DFT results

r2SCAN run on SnO2 [I-4] (remark: without LO-TO splitting) finished: highest zone-center phonon = 847 cm⁻¹; vs expt.: SnO2 (rutile, P42/mnm): highest zone-centre phonon 776 cm⁻¹ (B2g Raman)
PBEsol run on trigonal NbW₅ [P-3m1, no. 164] (remark: without LO-TO splitting) finished: highest zone-center phonon = 258 cm⁻¹
PBEsol run on tetragonal Ti₂Rh [I4/mmm, no. 139], -3% uniaxial strain along [001], other dimensions held (remark: without LO-TO splitting) finished: highest zone-center phonon = 362 cm⁻¹
HSE06 run on tetragonal Au₂AgZn [P4/mmm, no. 123] (remark: without LO-TO splitting) finished: highest zone-center phonon = 166 cm⁻¹
HSE06 run on tetragonal ZrGeO₄ (zirconium germanate) [I4₁md, no. 109], on the lattice of ZrPbO4 (remark: without LO-TO splitting) finished: highest zone-center phonon = 649 cm⁻¹; vs expt.: unstrained ZrGeO4 (I41/a): highest zone-centre phonon 802 cm⁻¹ (powder, Raman spectroscopy)
rVV10 run on monoclinic NiSiS₃ [C2/m, no. 12], on the lattice of PdSiS3 (remark: without LO-TO splitting) finished: highest zone-center phonon = 532 cm⁻¹
HSE03 run on rhombohedral BaSrPtGa [R3m, no. 160], at 2 GPa (remark: without LO-TO splitting) finished: highest zone-center phonon = 189 cm⁻¹
SevenNet-l3i5 (machine-learned potential) run on orthorhombic CaCu [Cmcm, no. 63], on the lattice of CaAu (remark: without LO-TO splitting) finished: highest zone-center phonon = 146 cm⁻¹
PET-MAD-S 1.6 (machine-learned potential) run on rhombohedral CdPbF₆ [R-3, no. 148] (remark: without LO-TO splitting) finished: highest zone-center phonon = 546 cm⁻¹
PBEsol run on orthorhombic Ba₂Zn₄Al₂SiGe [Amm2, no. 38], -0.75% uniaxial strain along [001] (remark: without LO-TO splitting) finished: highest zone-center phonon = 342 cm⁻¹
r2SCAN run on tetragonal Hg₄SSe₂Te [P-4m2, no. 115], on the lattice of Cd4SSe2Te (remark: without LO-TO splitting) finished: highest zone-center phonon = 226 cm⁻¹
HSE06 run on rhombohedral Ga₄C₃ [R-3m, no. 166], -0.8% biaxial strain in the (0001) plane (remark: without LO-TO splitting) finished: highest zone-center phonon = 699 cm⁻¹